Computed values

GeSi5N8 (Pm, no. 6), neutral germanium on the silicon site (site 4 of 5), 28-atom cell, from the pure elements by PET-OMat-S (machine-learned potential) => defect formation enthalpy ΔHf 2.50 eV
CdS, (11-20)-oriented slab, about 8 Å thick by HSE03 => ionization energy 6.63 eV
Cu2ZrSc (P4/mmm, no. 123) by MACE-MPA-0 (machine-learned potential) => formation energy from the elements -0.19 eV/atom
chalcopyrite InCuSe2(110) surface, 4.2 Å film by DFT (PBE) => surface energy σ 0.26 J m-2
Zn2CuNi (Pmmm, no. 47), under -2.4% of biaxial strain in the (010) plane ({001} on the underlying tetragonal axes) by DFT (PBEsol) => DOS near EF (about ±0.4 eV) 0.385 states/eV per atom
Si6C3SnGe2(010) surface (Cm, no. 8), 5.4 Å film by r2SCAN+SOC => work function Φ 5.31 eV
Ga3NSb2(100) surface (I-4m2, no. 119), 5.8 Å film by DFT (PBEsol) => DOS near EF (about ±0.2 eV) 0.231 states/eV per atom
LiNaS2(010) surface (C2/m, no. 12), 11.4 Å film by PET-OMat-S (machine-learned potential) => surface energy σ 0.38 J m-2
CoSbS (P213), (001) surface, 5.8 Å film by PET-OMat-S (machine-learned potential) => surface energy σ 0.72 J m-2
PbSnSi2S6 (R3, no. 146) by DFT (PBEsol) => me* 0.68 m0
Cs2GeCl6 (Fm-3m), (111) surface, 17.1 Å film by LAK => ionization energy 6.95 eV
Al2GaScN4(110) surface (P4mm, no. 99), 8.6 Å film by DFT (PBE) => avg. NN distance rNN 2.020 Å, film thickness measured between the outermost atomic centers 6.699 Å, shortest nearest-neighbor distance 1.924 Å
delafossite CuRhO2 (R-3m), (10-10) surface, 3.6 Å film by DFT (PBEsol) => work function Φ 5.48 eV
SnGe2O6 (C2/c), (001) surface, 8.0 Å film by PBE+D3(BJ) => CBM depth below vacuum 6.07 eV
V3CN2 (P-3m1, no. 164) by DFT (PBE) => mean atomic volume 8.8 Å³ per atom
NbTaSeSTe2 (P3m1, no. 156), phosphorus-for-sulfur substitution (next to 3 Nb), 1 in 6 by r2SCAN+rVV10 => DOS near EF (about ±0.4 eV) 0.676 states/eV per atom
galena (PbS) (Fm-3m, no. 225), (001) facet, 5.9 Å film by DFT (PBEsol) => theoretical energy band gap 1.55 eV [measured: bulk PbS (Fm-3m): band gap 0.41 eV (direct)]
WSSe (Cm), sheet, 1 layer by DFT-LDA (remark: doubtful) => ionization energy 5.68 eV
Ru3Al2Zr (P-3m1, no. 164) by DFT (PBEsol) => density 8.583 g/cm^3, avg. NN distance rNN 2.599 Å, a 4.354 Å, unit-cell parameter c 5.285 Å, mean interatomic distance between zirconium and its 8 nearest neighbouring atoms 2.682 Å, mean interatomic distance between aluminum and its 8 nearest neighbouring atoms 2.648 Å
TiSrBaO4(100) surface (I4mm, no. 107), 5.9 Å film by DFT (PBE) (remark: doubtful: it includes the strain energy of another functional's geometry) => surface energy σ 0.94 J m-2
GeAsSe, neutral germanium on the arsenic site in a sheet, 24-atom cell by HSE06@PBE => theoretical largest eigenvalue gap in the neighborhood of the Fermi level 1.113 eV, theoretical ε(lowest unoccupied) − ε(highest occupied) 0.960 eV, total spin moment ms of the cell 1 μ_B, largest on-site spin moment 0.139 μ_B
TiSi5C6 (P3m1, no. 156), scandium-for-titanium substitution, 1 in 4 by DFT (PBE) => total spin moment ms of the cell 0.913 μ_B, largest on-site spin moment 0.106 μ_B
CoAgAl2 (P4/mmm), Ni substituting for Co, under -3% of biaxial strain in the (001) plane (on the ordered crystal's own axes), 25% Ni by SCAN (remark: doubtful) => total spin moment ms of the cell 2.01 μ_B
In5P2As3(11-20) surface (R3m, no. 160), 4.2 Å film by DFT-LDA => theoretical energy band gap 1.64 eV [measured: In5P2As3 (alloy, F-43m): band gap 0.79 eV (film, 77 K, photoluminescence)]